DFT-PBEsol predicts that the (001) SiGe surface [Pmma] (22.2 Å film with H-terminated surfaces) has a distance between the film's outermost nuclei other than H of 20.67 Å and a shortest distance between two atoms other than H of 2.368 Å. rVV10 gives a 2D form of PbSeO3 [P21/m] (2-layer-thick film) an electron effective mass of 0.56 electron masses. PBEsol+D3 gives a 2D form of Ga2TeSe [R3m] (2-layer-thick film) a computed band gap of 0.97 eV. Experimentally, GaTe0.5Se0.5 (alloy, monoclinic, C2/m) has a band gap of 1.8 eV (nanostructure, photoluminescence). DFT (LDA) predicts that the (010) surface of SnGeN2 [Ima2] (3.9 Å film) (remark: doubtful: it includes the strain energy of another functional's geometry) has a surface energy of 1.26 J/m².